compound; space group; case; theory; remark; result; lab value
ruthenium; Im-3m, cubic; -; DFT (PBE); doubtful: it includes the strain energy of another functional's geometry; energy with respect to the hexagonal close-packed structure 626.9 meV per atom; -
ZrSn2S4Se2; P3m1; -; PBE+D3(BJ); -; CBM effective mass 0.54 m0; -
RuW2NbO8; Cmmm; at 12 GPa; DFT (PBEsol); -; "maximum first-shell Ru–neighbour separation r_max 2.019 Å; change in cell volume -3.796 %"; -
half-Heusler GdNiSb; -; -; DFT (PBEsol); -; average volume per atom 21 Å3/atom; -
Ru2 Ta1 Ti1; P4/mmm, tetragonal; -; MACE-MPA-0 (machine-learned potential); without LO-TO splitting; highest-frequency Γ mode without LO–TO splitting 269 cm^-1; -
In1 Li3; Fm-3m, cubic; -; DFT (PBE); -; ΔEf -0.3 eV atom⁻¹; -
pentatitanium trisilicide; P63/mcm, hexagonal; -; DFT-LDA; -; "unit cell dimension a 7.351 Å; c-axis length 5.024 Å; crystal density 4.571 g cm⁻³; average nearest-neighbour interatomic distance 2.524 Å"; a = 7.49, c = 5.17 Å (D8_8), density = 4.32 g/cm³ (hexagonal, theoretical density)
ordered Hf0.6Ti0.4N; R-3m, rhombohedral; -2% uniaxial deformation along [0001]; DFT (PBE); -; average volume per atom 11 Å3/atom; -
As1 Ni1 O6 V1; Cc, monoclinic; -; SevenNet-l3i5 (machine-learned potential); -; K0 57 GPa; -
HfSnS2Se2; -; sheet, -0.8% biaxial strain in its plane; SevenNet-l3i5 (machine-learned potential); -; "strain energy per atom 1.155 meV per atom; average in-plane stress (tensile positive) -0.580 N/m"; -
ordered Sn0.75Si0.25Se2; Pmmm, orthorhombic; -; HSE06 hybrid DFT; -; calculated bandgap energy 0.0 eV; -
hexagonal tungsten disilicide; -; -; DFT (PBEsol); -; average volume per atom 13 Å3/atom; WSi2 (I4/mmm): volume = 13.48 Å³/atom (diffraction)